Simulation summary

Experiment gives ZrSiS (P4/nmm) a = 3.544, c = 8.055 Å (tetragonal layered, powder XRD). When ZrSiS [P4/nmm, no. 129] is calculated with LDA, the lattice constant a is 3.492 angstrom and the lattice parameter c is 7.981 angstrom.

When an atomically thin sheet of As2Se3 is calculated with GGA-PBEsol, the lattice constant a is 4.137 angstrom, the unit-cell parameter b is 12.02 angstrom, the avg. NN distance rNN is 2.401 angstrom, the thickness t measured between outermost atomic centres is 2.941 angstrom and the average bond length from Se to its 2 closest atoms is 2.438 angstrom.

When an As atom occupying a Se lattice site in HfSSe [P-6m2, no. 187] (substitution level 1/8) is calculated with r²SCAN+D3(BJ), the lattice constant a is 3.619 angstrom, the lattice parameter c is 12.54 angstrom, the mean dopant–neighbour distance over the 3 closest atoms is 2.580 angstrom and the volume change per atom is 0.706 %.

We ran GGA-PBEsol on a Bi atom occupying a Sn lattice site in ordered Sn0.5Si0.5O2 [Cmmm, no. 65] (in-plane biaxial strain of +2%, (001)-oriented ({001} in the tetragonal setting), 1 of 4 sites doped) and found that its lattice constant a is 6.400 angstrom, its unit-cell parameter b is 6.564 angstrom, its lattice parameter c is 2.977 angstrom, its mean dopant–neighbour distance over the 6 closest atoms is 2.171 angstrom and its volume change per atom is 1.968 %.

When VNiLiO4 [Cmcm, no. 63] is calculated with GGA-PBE, the lattice constant a is 5.628 angstrom, the unit-cell parameter b is 8.555 angstrom and the lattice parameter c is 6.204 angstrom.

When a Si atom occupying a Sb lattice site (next to 3 Al and 1 In) in ordered In0.5Al0.5Sb [R3m, no. 160] (substitution level 1/14) is calculated with r²SCAN, the lattice constant a is 4.458 angstrom, the lattice parameter c is 22.02 angstrom, the mean dopant–neighbour distance over the 4 closest atoms is 2.512 angstrom and the volume change per atom is -2.012 %.

When V substituting for Cr in CrSi2 [I4/mmm] (1 in 9) is calculated with GGA-PBEsol, the lattice constant a is 3.058 angstrom, the lattice parameter c is 7.512 angstrom, the mean dopant–neighbour distance over the 10 closest atoms is 2.500 angstrom and the volume change per atom is 0.794 %.

We ran GGA-PBE on Cd substituting for Al in CuZn2AlSe4 [I-42m] (1 in 4) and found that its lattice constant a is 5.697 angstrom, its lattice parameter c is 11.48 angstrom, its mean dopant–neighbour distance over the 4 closest atoms is 2.626 angstrom and its volume change per atom is 1.515 %.

We ran r²SCAN+D3(BJ) on a S atom occupying a Se lattice site (next to 1 Mo and 2 Nb) in MoNbSe4 [Pmma, no. 51] (substitution level 1/16) (remark: doubtful: the cells may differ in a second way, such as a distortion that only some of them made, so their differences needn't come from the stated change) and found that its lattice constant a is 12.83 angstrom, its unit-cell parameter b is 3.375 angstrom, its lattice parameter c is 5.847 angstrom, its mean dopant–neighbour distance over the 3 closest atoms is 2.424 angstrom and its volume change per atom is -0.717 %.

We ran GGA-PBEsol on a Cl atom occupying a S lattice site (next to 2 Ga and 1 In) in ordered In0.5Ga0.5S [Pmn21, no. 31] (substitution level 1/16) and found that its lattice constant a is 3.812 angstrom, its unit-cell parameter b is 4.213 angstrom, its lattice parameter c is 10.40 angstrom, its mean dopant–neighbour distance over the 3 closest atoms is 2.686 angstrom and its volume change per atom is -2.271 %.

We ran GGA-PBEsol on a Te atom occupying a S lattice site in a sheet of InS (substitution level 1/18) and found that its lattice constant a is 3.865 angstrom, its thickness t measured between outermost atomic centres is 5.628 angstrom, its mean dopant–neighbour distance over the 3 closest atoms is 2.797 angstrom and its relative change in area per atom is 1.126 %.

When HfCo2Si2 [I4/mmm, no. 139] is calculated with GGA-PBEsol, the lattice constant a is 3.689 angstrom, the lattice parameter c is 9.524 angstrom, the D_calc is 9.035 g/cm3, the avg. NN distance rNN is 2.342 angstrom and the minimum interatomic distance is 2.214 angstrom.